crystal & space group & case & experiment & theory & remark & electron band mass [m_e] \\
\hline
SnPtS4 & P3m1 & -0.8% biaxial strain in the (0001) plane & - & PBE+D3(BJ) & - & 0.54 \\
tetragonal Ti2PbSrO6 & I-42m & - & - & PBE+U & doubtful & 0.72 \\
wurtzite zinc sulfide & P63mc & -3.6% uniaxial strain along [11-20] & unstrained ZnS (P63mc): electron mass = 0.28 m_e (experimental value quoted from Madelung's 1992 compilation) & r²SCAN & - & 0.20 \\
orthorhombic Zr2SnBaO6 & Pmm2 & +0.5% biaxial strain in the (001) plane & - & GGA-PBEsol & - & 0.81 \\